DFT results

According to SevenNet-l3i5 (machine-learned potential), Y₂In₂S (R-3m) has a volume per atom of 25.7 A^3/atom.

According to rVV10, Hf₂TiS₅Se (Cm) (+3% axial strain in the [100] direction) has a volume per atom of 22.6 A^3/atom.

At the SG4 level, SrScPO (Pmc2₁) shows a volume per atom of 23.1 A^3/atom.

As measured, CrSe (P63/mmc) has a volume of 17.69 Å³/atom (diffraction). At the hybrid DFT (HSE06) level, chromium(II) selenide (CrSe) (P6₃/mmc) (remark: not the ground state) shows a volume per atom of 19.3 A^3/atom.

According to DFT (r2SCAN), SrCaTe2 (P4/mmm) has a volume per atom of 35.3 A^3/atom.

At the PET-OMAD-S (machine-learned potential) level, SnSi2Ge2 (Cm) shows a volume per atom of 23.6 A^3/atom.

At the PET-OMat-S (machine-learned potential) level, MgNi₂In (P4/mmm) shows a volume per atom of 14.7 A^3/atom.

At the PET-OMat-S+D3(BJ) (machine-learned potential) level, Sc₂GaAlN₄ (P4/mmm) shows a volume per atom of 10.2 A^3/atom.

At the OFR2 level, ZrAg₂In₄ (P4/mmm) shows a volume per atom of 21.5 A^3/atom.

As measured, unstrained CsO (Immm) has a volume of 26.11 Å³/atom (diffraction). According to PET-MAD-S 1.6 (machine-learned potential), cesium peroxide (CsO) (Cmce) (+2.25% axial strain in the [010] direction) has a volume per atom of 26.5 A^3/atom.

At the DFT (r2SCAN) level, K₂GeBr₄ (C2/m) ((001) biaxial strain, ε = +1%) shows a volume per atom of 32.4 A^3/atom.

According to OFR2, HgTl₂SnI₄ (C2/m) has a volume per atom of 37.5 A^3/atom.

In the lab, unstrained GeTe (Fm-3m) shows a volume of 26.81 Å³/atom (diffraction). According to r²SCAN+rVV10, γ-germanium telluride (Pnma) ((001) biaxial strain, ε = +2%) has a volume per atom of 27.9 A^3/atom.

According to DFT-PBEsol, CaSc₂Ir₃ (P4/mmm) has a volume per atom of 17.1 A^3/atom.

According to DFT (r2SCAN), BaCu₂HfS₄ (I222) (-1.2% axial strain in the [100] direction) has a volume per atom of 24.0 A^3/atom.

According to OFR2, YScB₄ (P6/mmm) has a volume per atom of 11.0 A^3/atom.

At the optB88-vdW level, Ba₂Ag₂SeTeF₂ (P4mm) ((100) biaxial strain, ε = +1.5%) shows a volume per atom of 24.9 A^3/atom.

At the HSEsol+SOC level, Al₄NAs₂Sb (I-4) shows a volume per atom of 19.8 A^3/atom.

At the DFT-PBEsol level, Y2ScInN4 (I4/mmm) (at 6 GPa) shows a volume per atom of 12.8 A^3/atom.

According to DFT (r2SCAN), Cd3ZnSTe3 (R3m) (-3% biaxial strain in the (11-20) plane) has a volume per atom of 30.0 A^3/atom.

According to DFT (r2SCAN), Ga₂AlNSb₂ (I-4m2) has a volume per atom of 20.5 A^3/atom.

According to DFT-PBEsol, HfPt₂Ni (I4/mmm) has a volume per atom of 14.9 A^3/atom.

According to SevenNet-0 (machine-learned potential), ScMnNiRh (Pmmm) has a volume per atom of 15.0 A^3/atom.

According to SOGGA, ordered Hf₀.₅Ti₀.₅Mo₃ (Cmmm) has a volume per atom of 15.7 A^3/atom.